Simulation summary

At the DFT (r2SCAN) level, cubic Co-Fe-Al compound Co2FeAl in Fm-3m shows a 1D u_rms(Co) at 298 K of 0.059 angstrom, a 1D u_rms(Fe) at 298 K of 0.057 angstrom and a 1D u_rms(Al) at 298 K of 0.064 angstrom.
According to DFT (r2SCAN), monoclinic CsSi(P2O7)F in P2_1 (300 K) has a phonon frequency below which 50% of the heat is carried of 95 cm-1 and a phonon frequency below which 90% of the heat is carried of 425 cm-1.
According to DFT (r2SCAN), cubic ordered Mg0.125Zn0.875Se in F-43m (remark: signs depend on the cell's orientation) has an ionic part of the EO coefficient r41 of -0.16 pm/V.
According to DFT (r2SCAN), rhombohedral Ca3Si9B36C in R3m has a √⟨u_c²⟩ of C at 298 K of 0.051 angstrom and a u_rms of C perpendicular to c at 298 K of 0.055 angstrom.
According to DFT (r2SCAN), rock-salt MgSe in Fm-3m has an isochoric specific heat capacity (298 K) of 0.455 J/(g K).
According to hybrid DFT (HSE06), the Al 2p3/2 core level of L12 ScAl3 in Pm-3m has a binding energy relative to the Fermi level of 72.69 eV.
At the HSE06 + SOC level, monoclinic AsSe2 in C2/m shows a thermoelectric power of the undoped crystal at 600 K with density-of-states scattering of 262 uV/K and a thermoelectric power of the undoped crystal at 900 K with density-of-states scattering of 226 uV/K.
According to hybrid DFT (HSE06), orthorhombic potassium lithium aluminum phosphide K2LiAlP2 in Ibam has a high-frequency dielectric constant ε_∞ of 5.23, a real part of the refractive index of 2.29, a Δn of 0.274, a sub-bandgap reflectance of 0.153 and an electronic polarisability of 19.3 Å³ per formula unit.
According to DFT (r2SCAN), Pd2HfIn in Fm-3m has a λ_e-ph of 0.85, a relative contribution of the three lowest phonon branches to λ of 67 %, a T_c of 3.2 K, a T_c^aniso of 3.4 K, a T_c^McMillan of 3.4 K and an Allen-Dynes superconducting critical temperature of 3.6 K. Experimentally, it has an electron–phonon coupling constant of 0.58 (polycrystal, by McMillan's formula, inverted McMillan formula from Tc and the Debye temperature) and a superconducting temperature of 2.3 K (Heusler, polycrystal, magnetic onset at 2.5 mT, magnetization).
According to r²SCAN+rVV10, orthorhombic barium yttrium silver telluride BaYAgTe3 in Cmcm (300 K) has a phonon thermal conductivity of 1.4 W/m·K, an isotopically pure lattice thermal conductivity of 1.4 W/m·K, a polycrystalline lattice thermal conductivity (100 nm grain size) of 1.1 W/m·K, a lattice heat diffusivity of 1.1 mm²/s, an isochoric heat capacity Cv of 1.27 MJ/(m³ K) and an anharmonic phonon linewidth as a percentage of phonon frequency (weighted by heat capacity) of 2.3.
According to r²SCAN+rVV10, cubic tin arsenide Sn3As4 in P-43m (600 K) has a cubic anharmonic force as a percentage of the harmonic force at classical thermal displacements of 25, a percentage of the inverse lifetime of heat-carrying phonons due to four-phonon collisions of 16 and an off-diagonal contribution to lattice thermal conductivity in percent of 2.
According to DFT (r2SCAN), rhombohedral RbUO2(NO3)3 in R-3c has a maximum phonon frequency of 1581 cm-1, a maximum ω_LO(Γ) of 1581 cm-1, an average phonon frequency of 505 cm-1, a θ_D (from mean phonon frequency) of 969 K, a largest gap in the vibrational density of states (VDOS) of 435 cm-1 and a vibrational energy at 0 K of 93.9 meV atom⁻¹.
According to r²SCAN+U and HSE06, trirutile LiFe2F6 in P4_2nm has a largest thickness-shear coupling k² of 0.4 %, a largest effective e_31 of a substrate-clamped film of 0.20 C m⁻² and an energy harvesting figure of merit in the optimum orientation of 0.57 GPa.
At the DFT (r2SCAN) level, hexagonal La-Rh compound La7Rh3 in P6_3mc (remark: without LO-TO splitting) shows a highest phonon wavenumber at q = 0 (without LO–TO splitting) of 132 cm-1.
According to DFT (r2SCAN), monoclinic Sr5Si2N6 in C2/c has an average second-order on-site IFC of Sr atoms of 115 N/m, an average second-order on-site IFC of Si atoms of 488 N/m and an average second-order on-site IFC of N atoms of 222 N/m.
According to r²SCAN+U, orthorhombic calcium bismuth manganese oxide Ca2BiMnO6 in Cmc2_1 (600 K) has a phonon thermal conductivity of 1.2 W/m·K, an isotopically pure lattice thermal conductivity of 1.2 W/m·K, a polycrystalline lattice thermal conductivity (100 nm grain size) of 1.1 W/m·K, a lattice heat diffusivity of 0.46 mm²/s, an isochoric heat capacity Cv of 2.66 MJ/(m³ K) and an anharmonic phonon linewidth as a percentage of phonon frequency (weighted by heat capacity) of 7.6.
At the r²SCAN + SOC level, p-type conduction in monoclinic strontium calcium oxide Sr5CaO6 in C2/m shows a maximum PF/τ at 300 K of 43 ×10¹⁰ W/(m K² s), a maximum PF/τ at 600 K of 74 ×10¹⁰ W/(m K² s) and a maximum PF/τ at 900 K of 81 ×10¹⁰ W/(m K² s).
At the DFT (r2SCAN) level, monoclinic strontium calcium rhodium oxide Sr2CaRhO6 in P2_1/c (600 K) shows a κ_lat (a axis) of 1.4 W/m·K, a κ_lat (b axis) of 1.4 W/m·K and a phonon thermal conductivity parallel to c of 1.6 W/m·K.
According to r²SCAN + SOC, electrons in Sr3Bi2 in R-3 (remark: The undoped crystal's own electrons and holes change the coefficient by 10 μV/K or more up to 10¹⁸ per cm³ at 300 K, up to 10¹⁹ at 600 K and up to 10²⁰ at 900 K, and the second set's often at heavier doping and lower temperature too. Those values, of which some even have their sign reversed, hang on the gap, and on giving electrons and holes the same relaxation time. r2SCAN usually makes a gap too narrow. HSE06 gives these bands a gap of 0.25 eV) has an absolute Seebeck coefficient S(T = 900 K) at doping level N = 1e+18 cm⁻³ of 95 uV/K, an absolute Seebeck coefficient S(T = 900 K) at doping level N = 1e+19 cm⁻³ of 49 uV/K, an absolute Seebeck coefficient S(T = 900 K) at doping level N = 1e+20 cm⁻³ of -152 uV/K and an absolute Seebeck coefficient S(T = 900 K) at doping level N = 1e+21 cm⁻³ of -80 uV/K.
According to r²SCAN+rVV10, monoclinic rubidium thallium chloride Rb5TlCl6 in C2/m has an isochoric specific heat capacity (298 K) of 0.347 J/(g K).
According to r²SCAN + SOC, p-type conduction in tetragonal strontium zirconium oxide Sr3Zr2O7 in I4/mmm has an absolute Seebeck coefficient S(T = 600 K) at doping level N = 1e+18 cm⁻³ of 747 uV/K, an absolute Seebeck coefficient S(T = 600 K) at doping level N = 1e+19 cm⁻³ of 549 uV/K, an absolute Seebeck coefficient S(T = 600 K) at doping level N = 1e+20 cm⁻³ of 354 uV/K and an absolute Seebeck coefficient S(T = 600 K) at doping level N = 1e+21 cm⁻³ of 182 uV/K.
According to DFT (r2SCAN), Mg2RuH4 in Cmcm has a ΔH_f of -0.40 eV/atom.
According to DFT (r2SCAN), AgBO2 in Cc (remark: signs depend on the cell's orientation) has a linear electro-optic coefficient r31 of 0.25 pm/V, a linear electro-optic coefficient r21 of 0.22 pm/V, a linear electro-optic coefficient r62 of -0.06 pm/V and a linear electro-optic coefficient r51 of 0.01 pm/V.
At the PBEsol + SOC level, CsCl-type LaTl in Pm-3m shows an energy below which phonons contribute half of the electrical resistivity at 77 K of 4.0 meV.
According to DFT (r2SCAN), Heusler Ni2ZrIn in Fm-3m has a maximum phonon frequency of 212 cm-1, an average phonon frequency of 142 cm-1, a θ_D (from mean phonon frequency) of 271 K, a largest gap in the vibrational density of states (VDOS) of 0 cm-1, a vibrational energy at 0 K of 26.3 meV atom⁻¹ and an isochoric specific heat capacity (298 K) of 0.296 J/(g K).
At the PBEsol+U level, tetragonal Sr2NiMoO6 shows a high-frequency dielectric constant ε_∞ of 5.38, an ionic permittivity of 17.2, a real part of the refractive index of 2.32, a Δn of 0.002, a sub-bandgap reflectance of 0.158 and an electronic polarisability of 17.1 Å³ per formula unit.
At the DFT (r2SCAN) level, orthorhombic ErAsSe in Pnma shows a 1D u_rms(Er) at 298 K of 0.076 angstrom, a 1D u_rms(As) at 298 K of 0.082 angstrom and a 1D u_rms(Se) at 298 K of 0.075 angstrom.
According to DFT (r2SCAN), orthorhombic NaClO4 has a vibrational free energy F_vib at T = 50 K of 84 meV atom⁻¹, a vibrational free energy F_vib at T = 100 K of 81 meV atom⁻¹, a vibrational free energy F_vib at T = 200 K of 68 meV atom⁻¹, a vibrational free energy F_vib at T = 298 K of 48 meV atom⁻¹, a vibrational free energy F_vib at T = 600 K of -47 meV atom⁻¹ and a vibrational free energy F_vib at T = 1000 K of -223 meV atom⁻¹.
At the DFT (r2SCAN) level, tetragonal lanthanum rhodium aluminum silicide LaRhAl4Si2 in P4/mmm shows a closest Si–Si contact distance of 2.32 angstrom, a shortest Rh–Al bond length of 2.51 angstrom and a shortest La–Si bond length of 3.22 angstrom.
At the DFT (r2SCAN) level, tetragonal ordered Ta0.5Nb0.5C in P4/mmm shows a plasma frequency of 7.9 eV, a root mean square electron velocity on the Fermi surface of 0.91 ×10⁶ m/s, a logarithmic average phonon frequency ω_log of 23 meV, a λ-weighted rms phonon frequency √⟨ω²⟩ of 36 meV, an electron-phonon coupling constant λ times mean square phonon energy of 1300 meV² and a phonon energy at which the cumulative electron-phonon coupling λ(ω) reaches half its total of 18 meV.
According to DFT (r2SCAN), cubic CsPbF3 in Pm-3m has a ΔH_f of -2.70 eV/atom.
At the r²SCAN+rVV10 level, Cs2NaScP2 in Ibam (at 600 K) shows a median group velocity of heat-carrying phonons along the direction of lowest thermal conductivity of 1.3 km/s and a median lifetime of phonons carrying heat along the worst-conducting direction of 7.2 ps.